DFT results

## In2Te3 (indium(III) telluride) (Cmc2_1)
HSE06+D3 results
calculated band gap Eg: 0.8 eV
expt.: In2Te3 (α, F-43m): band gap 1.1 eV (298 K)

## Cr2 Fe1 N1 (P6_3/mmc)
PBEsol+SOC results
calculated band gap Eg: 0.0 eV

## Cd3 Mg2 Se4 Te1 (Imm2)
PBE0-1/3 results
calculated band gap Eg: 2.8 eV

## Al4 In1 N5 (Imm2)
DFT-PBEsol results
calculated band gap Eg: 2.1 eV
expt.: Al0.8In0.2N (alloy, P63mc): band gap 4.44 eV (film, in the basal plane, 300 K, spectroscopic ellipsometry)

## TaSe2 (tantalum diselenide) (R-3m), (0001) plane strained biaxially by +0.8%
optB88-vdW results
calculated band gap Eg: 0.0 eV
expt.: unstrained TaSe2 (P63/mmc): band gap 0 eV (a metal, no gap)

## CsBrCl2 (cesium dichlorobromide) (P6_3/mmc)
PBE0 results
calculated band gap Eg: 4.7 eV

## As1 Mg1 P1 Si1 (Cc), P1 chemical order, 67% hetero-pairs
GW (G₀W₀@r²SCAN) results
calculated band gap Eg: 2.0 eV

## CdHg3S4 (Pc)
DFT-HSE06 results
calculated band gap Eg: 0.8 eV

## Li2PbF6 (lithium hexafluoroplumbate) (P-31m)
DFT-PBEsol results
calculated band gap Eg: 3.1 eV

## TaP2 (tantalum diphosphide) (P6/mmm)
DFT (LDA) results
calculated band gap Eg: 0.0 eV

## Bi1 O4 P4 Sb3 (P1)
HSE06+D3(BJ) results
calculated band gap Eg: 1.0 eV

## Hf1 Rb4 Se4 (I-42m), (001) plane strained biaxially by +0.75%
DFT-r2SCAN results
calculated band gap Eg: 2.5 eV

## Mo2 S2 Se1 Te1 (P2_1/m)
optB88-vdW results
calculated band gap Eg: 0.0 eV

## Ag1 Al1 Mg2 Te4 (I-42m), (100) plane strained biaxially by -1.5%
GW (G₀W₀@HSE06) results
calculated band gap Eg: 3.2 eV

## Al2B3N3As2 (R3m)
rev-vdW-DF2 results
calculated band gap Eg: 0.0 eV

## Cd1 Cs1 La1 Te3 (Cmcm), +1.5% strain along the [100] axis, no transverse cell relaxation
DFT-HSE06 results
calculated band gap Eg: 2.5 eV

## Fr2AgCl6 (Fm-3m)
mBEEF results
calculated band gap Eg: 0.0 eV

## YP5 (P21/m)
TASK results
calculated band gap Eg: 0.6 eV

## In5Ga3As5Sb3 (R3m), -2.4% biaxial strain in the (0001) plane
DFT-r2SCAN results
calculated band gap Eg: 0.0 eV

## Si1 Ta3 (I-4)
HSEsol results
calculated band gap Eg: 0.0 eV
expt.: Si1 Ta3 (A15, Pm-3n): band gap 0 eV (a metal, no gap)

## Co1 Mo1 Nb1 (Cm), Cm ordered phase
DFT (LDA) results
calculated band gap Eg: 0.0 eV

## TiZrO4 (C2/m), -1.5% uniaxial strain along [001]
DFT-HSE06 results
calculated band gap Eg: 4.7 eV
expt.: unstrained TiZrO4 (alloy, Pbcn): band gap 3.65 eV (diffuse reflectance at room temperature)

## Al11 Ti5 (P4mm)
DFT-HSE06 results
calculated band gap Eg: 0.0 eV

## Bi2 In7 (P-31m)
AM05 results
calculated band gap Eg: 0.0 eV